Calculated properties

We ran HSE06+D3 on c-BN and found that its calculated energy band gap is 5.8 eV. In the lab, BN (F-43m) shows a band gap of 6.4 eV (zincblende, 300 K).
We ran LDA on BaV6O11 in P63/mmc and found that its isotropic shear modulus is 107 GPa, its tensile modulus (isotropic) is 277 GPa, its isotropic Poisson ratio ν is 0.300, its elastic tensor component C$_{11}$ is 392 GPa, its elastic tensor component C$_{12}$ is 179 GPa and its elastic tensor component C$_{13}$ is 156 GPa.
We ran BLYP on O2 Ru1 in Pa$\bar{3}$ and found that its magnetic moment is 0.0 μ_B/atom.
When B2 C1 Lu1 Ni2 in I4/mmm is calculated with B3LYP, the bulk elastic modulus is 183 GPa.
We ran PET-OMATPES (a learned potential that was trained on r2SCAN), at its own relaxed structure and not DFT's on beta-YF$_{3}$ and found that its V/N is 12 Å³ per atom. When it is measured, the volume is 11.95 Å³/atom (diffraction).
We ran HSE06 on zinc-blende ZnS (remark: without LO-TO splitting) and found that its ω$_{max}$(Γ) is 271 cm⁻¹. Measurements on it find a highest zone-centre phonon of 277.5 cm⁻¹ (16 K, Raman scattering).
When L21 Ru$_{2}$MnGa is calculated with MS2, the V/N is 13 Å³ per atom.
We ran PBE on Eu1 Ge3 Ir1 in I4mm and found that its spin contribution to the Eu magnetic moment is 6.70 μ_B.
We ran RPBE on Zn2Mo3O8 in P63mc and found that its ΔE$_{f}$ is -1.6 eV atom⁻¹.
When P1 Re2 in Pnma is calculated with revTPSS, the bulk elastic modulus is 331 GPa. When it is measured, the bulk modulus is 304 GPa (powder).
When S1 Se1 Zr1 in P3m1 is calculated with revPBE+D3, the unit cell dimension a is 3.661 Å and the unit cell dimension c is 5.750 Å.
When AlCl3 in C2/m is calculated with PBE0, the ΔE$_{f}$ is -1.7 eV atom⁻¹. Experiment gives it a formation enthalpy of -704.2 kJ/mol (298.15 K).